| Compound | Symmetry | System | experiment | Functional | Remark | Result |
|---|---|---|---|---|---|---|
| NaSrZrBiO6 | F-43m | - | - | MS0 | - | volume 14.2 Å³/atom |
| Ag | Fm-3m | +1.5% biaxial strain in the (111) plane | unstrained Ag (Fm-3m): volume 17.06 Å³/atom (diffraction) | DFT-HSE06 | doubtful: the k-mesh, or the interpolation on it, may be too coarse | volume 17.9 Å³/atom |
| tetragonal SrCuGe₃ | I4mm, #107 | constrained to the SrPdGe₃ lattice | - | DFT-r2SCAN | - | electronic density of states near the Fermi level (within about 0.2 eV) 0.221 states/eV per atom |
| B8P6SbAs | Amm2 | -1.2% uniaxial strain along [001] | - | PET-OMAD-S (machine-learned potential) | - | volume 12.4 Å³/atom |
| orthorhombic AlIn | Amm2, #38 | - | - | DFT-r2SCAN | doubtful: it includes the strain energy of another functional's geometry | energy relative to the ordered Pmma structure 11.88 meV per atom |
| Cu2InGaS4 | I-42m | at 6 GPa | - | DFT-HSE06 | - | dilatation ΔV/V -7.338 % |
| trigonal Mo₃Se₄Te₂ | P3m1, #156 | at p = 3 GPa | - | CHGNet 0.3.0+D3(BJ) (machine-learned potential) | - | volume 20.5 Å³/atom |
| monoclinic C₆H₄N₂O | P2₁/c, #14 | at p = 0.5 GPa | C6H4N2O (P21/c) at ambient pressure: volume 10.66 Å³/atom (295 K, diffraction) | r2SCAN+D4 | - | volume 9.9 Å³/atom |
| cubic TmMg₃ | Pm3̄m, #221 | - | - | DFT-PBEsol | - | calculated density 3.949 g/cm^3; average nearest-neighbor distance 3.301 angstrom; a-axis lattice constant 4.668 angstrom; avg. NN distance at the Mg site (12 neighbors) 3.301 angstrom |
| hexagonal Zr₃Pd₂NiAl₃ | P6̄2m, #189 | ε = +1% along [112̄0], all other strain components zero | - | SevenNet-0 (machine-learned potential) | doubtful: it relaxed to a cell whose proportions differ from the given one's by over 8% | strain energy 0.792 meV per atom; stress along the uniaxial loading direction (positive for tension) 1.459 GPa |
| MoRh6Ga | P4/mmm | +2.4% uniaxial strain along [100] | - | DFT-HSE06 | - | calculated E_g 0.00 eV |
| PdCu2Sn4 | C2/m | - | - | DFT-r2SCAN | - | avg. NN distance at the Pd site (8 neighbors) 2.751 angstrom |
| hexagonal titanium carbide (TiC) | P6̄m2, #187 | - | TiC (Fm-3m): volume 10.13 Å³/atom (diffraction) | WC | - | volume 10.6 Å³/atom |
| trigonal ZrSe₂O₆ | P3̄m1, #164 | (0001) biaxial strain, ε = -3% | - | rev-vdW-DF2 | - | CBM effective mass 0.84 m_0 |
| LaYScAlO6 | R3 | -1.5% uniaxial strain along [11-20], other dimensions held | - | DFT-PBEsol | - | strain energy 2.817 meV per atom; stress along the uniaxial loading direction (positive for tension) -4.556 GPa |
| tetragonal TaMnRh₆ | P4/mmm, #123 | - | - | MACE-MPA-0 (machine-learned potential) | - | C44 159.0 GPa; ν_H 0.275; speed of sound (longitudinal, polycrystalline) 5.812 km s⁻¹; v_t (polycrystal) 3.240 km s⁻¹; Θ_D (elastic) 439.8 K |
| FePt2Ag | P4/mmm | - | - | r2SCAN+rVV10 | - | lowest optical-branch frequency at the BZ center (negative for an imaginary mode) 77.10 cm^-1 |
| hexagonal CsScS₂ | P6₃/mmc, #194 | - | - | r2SCAN+D3(BJ)+SOC | - | calculated E_g 2.00 eV |
| chalcopyrite-type CuPN₂ | - | (100) biaxial strain, ε = -0.8% | - | DFT-r2SCAN | - | volume 9.5 Å³/atom |
| Xe | P63/mmc | at 3 GPa | - | PET-OMat-S+D3(BJ) (machine-learned potential) | without LO-TO splitting | maximum zone-center phonon frequency (no LO-TO splitting) 73 cm^-1 |
| orthorhombic MgCd₃O₄ | Pmmm, #47 | (001)-plane biaxial strain: +3%, cell clamped out of plane | - | DFT-HSE06 | - | calculated E_g 1.16 eV |
| tetragonal ScGa₂Al₂ | I4/mmm, #139 | - | - | DFT-HSE06 | - | electronic density of states near the Fermi level (within about 0.2 eV) 0.331 states/eV per atom |
| Zr7Mo | I4/mmm | - | - | EAM (force field) | without LO-TO splitting | maximum zone-center phonon frequency (no LO-TO splitting) 205 cm^-1 |
| tetragonal LiMnBi | P4/nmm, #129 | - | - | DFT-HSE06 | - | orientationally averaged effective hole mass (harmonic average) 0.270 m_0; largest atomic spin magnetic moment 4.479 Bohr magnetons |